Computed values

At the EV93 level, a two-dimensional crystal of ZrSn4S10 [C2/m] (1-layer-thick film) shows a hole conductivity effective mass (directional harmonic mean) of 0.421 m₀. According to TASK, SrTaNO2 [Pmc21] has a theoretical E_g of 1.97 eV. In experiments on SrTaNO2 (alloy, I4/mcm), the band gap is 2.11 eV.